r²SCAN+rVV10 run on Sn₂InI₄Cl (Fmm2) finished: volume per atom = 36 A^3/atom
DFT (r2SCAN) run on MoNb₂Ti (Fm3̄m) finished: volume per atom = 17 A^3/atom
r²SCAN+D4 run on PH₂F₃ (P1) finished: volume per atom = 12 A^3/atom
DFT (r2SCAN) run on Be₄ZnSe₅ (I4̄) finished: volume per atom = 18 A^3/atom
r²SCAN+rVV10 run on RhNi₂Co₃ (Amm2) finished: volume per atom = 11 A^3/atom
DFT (r2SCAN) run on Li₂SiP₂ (I4̄2d) finished: volume per atom = 18 A^3/atom
r²SCAN+rVV10 run on Ba₂TeCl₃ (I4/mmm) finished: volume per atom = 34 A^3/atom
r²SCAN+U run on Co₃O₉SeH₄ (P1) finished: volume per atom = 9 A^3/atom
DFT (r2SCAN) run on AlBePd₂ (Fm3̄m) finished: volume per atom = 13 A^3/atom
r²SCAN+U run on V₄ZnCdO₈ (I4̄) finished: volume per atom = 11 A^3/atom
DFT (r2SCAN) run on Na₅LiO₆ (R3m) finished: volume per atom = 12 A^3/atom
r²SCAN+rVV10 run on Sr₂RbCl₅ (I4/mcm) finished: volume per atom = 28 A^3/atom
DFT (r2SCAN) run on Pt₂Rh₃La (P6/mmm) finished: volume per atom = 18 A^3/atom
DFT (r2SCAN) run on Sn₃Mg₂La₂Sr (P4/mmm) finished: volume per atom = 32 A^3/atom
hybrid DFT (HSE06) run on anti-K2NiF4-type Bi₂Ca₄O finished: volume per atom = 27 A^3/atom
r²SCAN+rVV10 run on HgBiSe₂Br (C2/m) finished: volume per atom = 27 A^3/atom
DFT (r2SCAN) run on Na2CrMoS4 (P2/c) finished: volume per atom = 18 A^3/atom
DFT-PBE run on RuH (Fm-3m) finished: volume per atom = 8 A^3/atom
DFT (r2SCAN) run on CoWB₂ (Pnma) finished: volume per atom = 9 A^3/atom
r²SCANh run on HfCaO₃ (Imma) finished: volume per atom = 13 A^3/atom
PBE+D3 run on AlO(OH) (Pmn21) finished: volume per atom = 7 A^3/atom; vs experiment: volume 7.05 Å³/atom (diffraction)
r²SCAN+rVV10 run on Eu₂OIF (Cmme) finished: volume per atom = 23 A^3/atom
LAK run on Zn₂SrP₂ (P3̄m1) finished: volume per atom = 21 A^3/atom
optB86b-vdW run on LaInBr4 (P2/c) finished: volume per atom = 34 A^3/atom